First-principles data

According to DFT (PBEsol), a neutral Sb vacancy (V_Sb) in SrZn2Sb2 (P-3m1, no. 164) (30-atom cell) has a density of states within about 0.4 eV of the Fermi level of 0.142 states/eV per atom. According to PET-OMat-S (machine-learned potential), Ti-site Nb (Nb_Ti) in TiNiSi2 (P4/mmm, no. 123) (1 in 8) has a substitution energy of 0.64 eV. According to DFT (PBE), a neutral O vacancy (V_O) (next to 3 Sn) in SnGeO4 (Pmn2_1, no. 31) (24-atom cell, from the pure elements) has a formation energy of 3.69 eV. At the DFT (PBEsol) level, a neutral Al vacancy in Cu2AlGaO4 (P-3m1) (32-atom cell) shows a computed widest gap near the Fermi level of 1.007 eV and a computed gap between filled and empty levels of 0.000 eV. As measured, undoped CuAl0.5Ga0.5O2 (alloy, R-3m) has a band gap of 2.84 eV (optical absorption). At the DFT (PBE) level, Ga4PAs3 (Cm, no. 8) shows a lattice constant a of 13.33 Å, a lattice constant b of 4.023 Å, a lattice constant c of 6.960 Å and a β of the conventional cell of 100.1 °. At the DFT (PBEsol) level, a neutral Pt-on-Fe antisite (Pt_Fe) in FePt2Ni (P4/mmm, no. 123) (32-atom cell) shows a density of states within about 0.4 eV of the Fermi level of 0.954 states/eV per atom, a spin polarisation near the Fermi level of -36.85 %, a net spin moment of the cell of 33.61 μB and a largest spin moment on one atom of 3.161 μB. According to r2SCAN+SOC, Mg-site In (In_Mg) in antifluorite magnesium plumbide (1 in 16) (remark: doubtful: it includes the strain energy of another functional's geometry) has a substitution energy of 0.76 eV. At the PBEsol+D3 level, Al5PAs4 (Cm, no. 8) (remark: doubtful: it includes the strain energy of another functional's geometry) shows a formation energy of -0.47 eV/atom. At the DFT (PBE) level, the (001) face of rocksalt hafnium carbide (Fm-3m, no. 225) (16.3 Å film) shows a work function of 4.12 eV. In experiments on HfC (Fm-3m), the work function is 3.4 eV. According to DFT (PBEsol), the (010) surface of Sr2HfZrN4 (C2/m) (6.7 Å film) has an ionization energy of 2.73 eV. According to PET-MAD-S 1.6 (machine-learned potential), the (001) face of Pd3B (Pnma, no. 62) (7.2 Å film) has a surface energy of 1.49 J/m2. At the DFT (PBE) level, SnBiSbTe4 (R3m, no. 160) (remark: doubtful: the gap is so narrow that the bands may be inverted) shows a hole mass (harmonic mean over directions) of 0.064 m_e. At the DFT (PBEsol) level, the (001) face of tantalum disilicide (TaSi2) (Fddd, no. 70) (10.8 Å film) shows a surface energy of 2.46 J/m2. According to DFT (PBE), a neutral Au-on-Li antisite (Au_Li) (next to 3 As, 4 Au, 3 Ga and 4 Li) in Li4Au2GaAs (R3m, no. 160) (32-atom cell) has a density of states within about 0.4 eV of the Fermi level of 0.237 states/eV per atom. At the revTPSS level, Al-site Ge (Ge_Al) (site 5 of 7) in Al7P2As5 (R3m, no. 160) (14.3% Ge) (remark: doubtful) shows a net spin moment of the cell of 0.109 μB and a largest spin moment on one atom of 0.033 μB. According to HSE06@PBE, zinc telluride (ZnTe) (F-43m, no. 216) has a computed band gap of 2.41 eV. When ZnTe (F-43m) is measured, the band gap is 2.26 eV (cubic, 300 K).